Computed values

We ran DFT-PBEsol on Pd6Ge2Si (P-6) and found that its heat of formation is -0.64 eV per atom.
When tetragonal Nb₂O₅ (I4/mmm) is calculated with WC (remark: doubtful: it includes the strain energy of another functional's geometry), the heat of formation is -2.60 eV per atom. Measurements on Nb2O5 (α, P2/m) find a formation enthalpy of -1902 kJ/mol, or -2.8162 eV/atom (298 K).
We ran rVV10 on monoclinic MoRuGe₂ (P2₁) (remark: doubtful: it includes the strain energy of another functional's geometry) and found that its heat of formation is -0.07 eV per atom.
We ran DFT-PBE on SrCaHfAlO6 (F-43m) and found that its heat of formation is -2.97 eV per atom.
We ran PET-OMat-S+D3(BJ) (machine-learned potential) on hexagonal SiSe₂ (P6₂22) and found that its heat of formation is -0.11 eV per atom. Experiment gives SiSe2 (Ibam) a formation enthalpy of -180 kJ/mol, or -0.61 eV/atom (298 K, thermochemical tables).
We ran r2SCAN+D3(BJ)-ATM on YInGa6N8 (C2/m) and found that its heat of formation is -0.32 eV per atom.
We ran r2SCAN+D3(BJ)-ATM on trigonal HfSnSe₄ (P3̄m1) (remark: doubtful: it includes the strain energy of another functional's geometry) and found that its heat of formation is -0.99 eV per atom.
When trigonal InGa₃Te₄ (P3m1) is calculated with DFT (LDA) (remark: doubtful: it includes the strain energy of another functional's geometry), the heat of formation is -0.29 eV per atom.
We ran DFT-PBEsol on cubic BaZrO₃ (R3m starting geometry) and found that its heat of formation is -3.40 eV per atom. In experiments on it, the formation enthalpy is -1779 kJ/mol (cubic perovskite, powder, 298.15 K, bomb calorimetry).
We ran DFT-PBE on tetragonal La₂Mn₃FeSi₄ (P4̄m2) and found that its heat of formation is -0.55 eV per atom.
When cubic Cs₂CuAlI₆ (Fm3̄m) is calculated with WC (remark: doubtful: it includes the strain energy of another functional's geometry), the heat of formation is -1.14 eV per atom.
We ran DFT-r2SCAN on Sr2MgSn2O7 (P-421m) and found that its heat of formation is -2.38 eV per atom.
When orthorhombic HfZr₂Ta₅Si₄ (Cmm2) is calculated with DFT (LDA) (remark: doubtful: it includes the strain energy of another functional's geometry), the heat of formation is -0.65 eV per atom.
We ran DFT-r2SCAN on SrGe2 (P-3m1) and found that its heat of formation is -0.57 eV per atom.
We ran DFT-r2SCAN on cubic Cr₃AlN (Pm3̄m) and found that its heat of formation is -0.16 eV per atom.
We ran vdW-DF-C09 on monoclinic Ir₂Ni₆GeSi₃ (Pm) (remark: doubtful: it includes the strain energy of another functional's geometry) and found that its heat of formation is -0.50 eV per atom.
We ran PET-OMat-S (machine-learned potential) on trigonal TaSi₅C₆ (P3m1) and found that its heat of formation is -0.13 eV per atom.
When trigonal CdZnSeTe (P3m1) is calculated with DFT-PBEsol, the heat of formation is -0.48 eV per atom.
We ran SevenNet-l3i5 (machine-learned potential) on Al4P3Sb (Amm2) and found that its heat of formation is -0.47 eV per atom.
We ran SCAN on PbCl2-type CaF₂ (remark: doubtful: it includes the strain energy of another functional's geometry) and found that its heat of formation is -4.20 eV per atom. In experiments on CaF2 (Fm-3m), the formation enthalpy is -4.198 eV/atom (298.15 K).
We ran SevenNet-0 (machine-learned potential) on monoclinic CrAlB₃ (Cm) and found that its heat of formation is -0.28 eV per atom.
When rhombohedral MgZnAsBr (R3m) is calculated with DFT (LDA), the heat of formation is -0.54 eV per atom.
When cubic NaBaLaTeO₆ (F4̄3m) is calculated with SevenNet-l3i5 (machine-learned potential), the heat of formation is -2.17 eV per atom.
We ran SevenNet-l3i5 (machine-learned potential) on orthorhombic Mg₃ZnF₈ (Cmmm) and found that its heat of formation is -3.27 eV per atom.
We ran PBE+D3(BJ) on hexagonal WSeS (P6̄m2) and found that its heat of formation is -0.75 eV per atom.
We ran DFT-r2SCAN on trigonal MgZn₇O₈ (P3m1) and found that its heat of formation is -1.79 eV per atom.
When trigonal Ga₃AlN₄ (P3m1) is calculated with r2SCAN+SOC, the heat of formation is -0.89 eV per atom.
We ran DFT (LDA) on monoclinic LaYTa₂O₈ (P2) and found that its heat of formation is -3.64 eV per atom.
We ran vdW-DF-cx on Hf3Si3N8 (R3) (remark: doubtful: it includes the strain energy of another functional's geometry) and found that its heat of formation is -1.49 eV per atom.
We ran DFT-PBEsol on monoclinic Hf₂ZrCN₂ (C2/m) (C2/m configuration) (remark: doubtful: it includes the strain energy of another functional's geometry) and found that its heat of formation is -1.84 eV per atom.
When CsZnAs3O6 (R3) is calculated with DFT (LDA) (remark: doubtful: it includes the strain energy of another functional's geometry), the heat of formation is -1.49 eV per atom.
We ran PBE+D3 on trigonal AlBAs₂ (P3m1) and found that its heat of formation is -0.02 eV per atom.